Computed values

Formula  Symmetry  Case  Method  Volume [Å³/atom]  observed
Sr2HgO2Br2  C2/m  -  r²SCAN-L  23.7  -
In₂Ga₃AlSb₆  Pmm2, #25  -  r²SCAN  31.0  -
LiGeN  P6₃mc, #186  -  SevenNet-l3i5 (machine-learned potential)  12.4  -
FeNi4  Immm  +3% biaxial strain in the (100) plane  r²SCAN  11.2  -
MgZr₃Cu₂NiAl₂  Amm2, #38  -  r²SCAN  16.8  -
Zr₃TiS₈  R3̄m, #166  at 8 gigapascals  r²SCAN+rVV10  19.5  -
La₂InSn₃Al₄  Amm2, #38  -  MACE-MPA-0 (machine-learned potential)  26.5  -
NbNi₂  Immm, #71  ε_biax = +2.4% in the (001) plane  GGA-PBEsol  13.0  -
HfZrMoIr  F4̄3m, #216  -  r²SCAN+rVV10  17.5  -
TiCr2  Fd-3m  +1% uniaxial strain along [111]  GGA-PBEsol  13.0  unstrained TiCr2 (P63/mmc): volume 14.05 Å³/atom (diffraction)
BAlPSb  R3m, #160  -  LDA  18.9  -
β-Ga2Se3  Cc  -  PET-OMat-S (machine-learned potential)  26.2  volume 24.56 Å³/atom (diffraction)